First-principles data

compound & space group & method & V/N [Å3/atom] & experiment \\
\hline
orthorhombic Ag$_2$S & Cmcm & DFT-r2SCAN & 20.4 & Ag2S (P21/c): volume = 18.90 Å³/atom (diffraction) \\